Computed values

| Crystal | Space group | System | Functional | Remark | Result | experimental value |
|---|---|---|---|---|---|---|
| monteponite (CdO) | - | +1.2% biaxial strain in the (001) plane | GGA-PBEsol | without LO-TO splitting | highest zone-center phonon 293 cm-1 | unstrained CdO (rocksalt, Fm-3m): highest zone-centre phonon 262 cm⁻¹ (infrared measurements) |
| CuLi4NBrCl | #44 | - | r²SCAN | - | lattice constant a 3.648 Å; lattice constant b 6.119 Å; lattice constant c 11.74 Å; density 2.795 g/cm³; mean distance to the nearest neighbour 2.097 Å; shortest distance from Li to its first shell of neighbours 1.975 Å | - |